1. CdGa4Bi4S [R3m]: r2SCAN+rVV10 mass density 6.92 g/cm3, energy relative to competing phases 23 meV/atom, atomisation energy per atom 2.81 eV per atom, density of states at the Fermi level 0.02 per eV per atom
2. potassium cuprate(III) [P4/mbm, #127]: r2SCAN+U lattice thermal conductivity along the a axis at 300 K from the Boltzmann transport equation with r2SCAN+U 3.15 W/mK, lattice contribution to the thermal conductivity along b at 300 K (Peierls–Boltzmann equation, r2SCAN with a Hubbard U correction) 3.15 W/mK, c-axis lattice thermal conductivity at 300 K from the Boltzmann transport equation with r2SCAN+U 31.09 W/mK, lattice thermal conductivity along the most conductive direction at 300 K (BTE, r2SCAN+U) 31.09 W/mK, thermal-conductivity-weighted median phonon mean free path Λ50 at 300 K (Boltzmann transport, r2SCAN with Hubbard U) 12.8 nm, directionally averaged isotopically pure lattice thermal conductivity κ_lat at 300 K from the Boltzmann transport equation with r²SCAN+U 12.65 W/mK
3. Sr2YFeO6 [P21/c, #14]: r2SCAN+U with independent particles and r2SCAN+U's gap, at long wavelengths Δn(ω→0) in the IPA 0.010, static refractive index in the independent-particle approximation 2.63
4. YMg3Zr4 [P4mm, #99]: r2SCAN meta-GGA formation energy 0.02 eV per atom
5. scandium(II) oxide [P63/mmc, #194]: r2SCAN meta-GGA ρph(300 K) along the best-conducting direction (r2SCAN) 14.15 μΩ cm, r2SCAN electrical resistivity anisotropy ratio (max/min) 4.40, phonon-limited resistivity at 77 K from the Ziman formula (r2SCAN) 2.04 μΩ cm, r2SCAN relative temperature coefficient of the electron-phonon resistivity, d(ln ρ)/dT, at 300 K 0.421 % per K, Drude relaxation time at 300 K (r2SCAN) 8.4 fs, intraband plasma energy at the r2SCAN level 4.46 eV
6. Pd4AuO5 [P42/m, #84]: r2SCAN meta-GGA B0 171 GPa
7. rutile CrO2 [P42/mnm]: r2SCAN meta-GGA maximum local magnetic moment 1.83 Bohr magnetons, μ_0M_s 0.82 T, magnitude of the spin polarization at the Fermi level 100 %, energy gain of the FM state over the most stable alternative spin configuration 50 meV per magnetic atom; vs measured: saturation magnetisation 0.647 T (rutile, 293 K)
8. Cu5ZnTi4Ta4O24 [P222, #16]: r2SCAN+U B0 223 GPa
9. LiBePS4 [I-4, #82]: HSE06 hybrid DFT calculated minimum vertical gap between the valence and conduction bands 4.10 eV
10. RbTeO3 [I4mm, #107], gap: HSE06, wavelength: 589, thickness: 500: r2SCAN with independent particles and HSE06's gap, at long wavelengths static refractive index in the independent-particle approximation 2.18, Δn(ω→0) in the IPA 0.491
11. beryllium arsenide [P-1, #2]: r2SCAN meta-GGA modulus of rigidity 64 GPa, elastic modulus 153 GPa
12. Zn8(NH2)8ClF7 [P1, #1]: r2SCAN meta-GGA calculated band-gap energy 3.55 eV
13. InPSe2S2 [P1, #1]: r2SCAN+rVV10 modulus of rigidity 13 GPa, elastic modulus 34 GPa
14. CsTa(BO3)2 [R-3m, #166]: r2SCAN meta-GGA volume 14.3 Å³/atom; vs measured: CsTa(BO3)2 (Pmn21): volume 14.41 Å³/atom (diffraction)
15. Mg2InN [P-3m1, #164]: DFT (PBEsol) volume 16.8 Å³/atom
16. Re4Al3 [I4/mmm]: a learned potential, quasi-harmonic to first order, on a structure that the potential relaxed and DFT didn't MLIP-predicted CLTE at T = 300 K, averaged over the three axes 6.0 ppm/K, average linear CTE (300–1000 K, MLIP) 6.6 ppm/K, Grüneisen γ (300 K, ML potential) 1.63, thermal pressure coefficient at 300 K from a machine-learning potential 4.25 MPa/K, a-axis CTE at 300 K (MLIP) 6.0 ppm/K, linear thermal expansivity parallel to b at T = 300 K (machine-learned force field) 6.0 ppm/K
17. Cu2BeO3 [Pmmn, #59]: harmonic phonons (r2SCAN+U+rVV10, with PBEsol+U's Born charges) lowest ω_opt(Γ) (r2SCAN+U, < 0 if imaginary) 112 cm⁻¹, ω_max(Γ) (r2SCAN+U, no LO-TO splitting) 936 cm⁻¹, lowest phonon frequency at cell-doubling wave vectors (r2SCAN+U, negative if imaginary) 26 cm⁻¹, frequency of the most unstable phonon mode from r²SCAN+U (negative, or 0 if all modes are stable) 0 cm⁻¹, phonon ω_max (r2SCAN+U) 943 cm⁻¹, r²SCAN+U mean phonon frequency ⟨ω⟩ 397 cm⁻¹
18. Si2(CN2)N2 [Aea2, #41]: r2SCAN meta-GGA formation energy -0.77 eV per atom
19. wulfenite (lead molybdenum oxide) [I41/a, #88]: MPB, on r2SCAN with the gap of HSE06 minimum waveguide pitch (two guides, λ = 450 nm) 546 nm
20. La4Si2O7S3 [I41/amd]: r2SCAN meta-GGA formation energy -3.22 eV per atom
21. platinum dinitride [Pa-3, #205], temperature: 600, bands: hse06, doping: 21: Boltzmann transport with scattering in proportion to the density of states (r2SCAN's bands fitted to HSE06's, with spin-orbit coupling) thermoelectric power for 10²¹ electrons/cm³ at 600 K assuming a relaxation time inversely proportional to the density of states -140 μV/K, Seebeck coefficient at 600 K and a hole concentration of 10²¹ cm⁻³ with a scattering rate proportional to the density of states 60 μV/K
22. CaOs3PtSb12 [R-3, #148], (13-41) face: r2SCAN meta-GGA (remark: may be polar) E_surf 1.09 J/m^2
23. Mg2Sn(CN2)N2 [P-3m1, #164]: r2SCAN meta-GGA static dielectric constant 14.7
24. SrAs [P-62m, #189]: DD-RSH-CAM with spin-orbit coupling calculated DD-RSH-CAM minimum direct gap minus fundamental gap 0.88 eV
25. GaAl2Si2As3 [R3m, #160]: r2SCAN+rVV10 calculated minimum vertical gap between the valence and conduction bands 1.58 eV
26. Zr3Se4 [Cmmm, #65]: r2SCAN meta-GGA modulus of rigidity 41 GPa, elastic modulus 106 GPa
27. Li3YAs2 [P-3m1], (0001) surface: r2SCAN meta-GGA E_surf 0.59 J/m^2
28. L12 YIn3: r2SCAN meta-GGA magnetization M 0.00 μB/atom
29. TiTaN2 [P4/mmm]: r2SCAN, from the Fermi surface mean plasma frequency 9.57 eV
30. Ca5Sm2Rh [R-3m]: r2SCAN meta-GGA mass density 3.24 g/cm3, energy relative to competing phases 42 meV/atom, density of states at the Fermi level 1.01 per eV per atom
31. tetraindium triselenide [Pmma, #51]: r2SCAN meta-GGA mass density 5.20 g/cm3, energy relative to competing phases 190 meV/atom, atomisation energy per atom 2.85 eV per atom, density of states at the Fermi level 0.01 per eV per atom
32. SiC [P6cc]: r2SCAN meta-GGA modulus of rigidity 144 GPa, elastic modulus 339 GPa; vs measured: SiC (4H, P63mc): Young's modulus 480 GPa (single crystal, 298 K, p-type layer, doubly-clamped beams, resonant beam frequency); SiC (alpha, P63mc): shear modulus 186 GPa (293 K)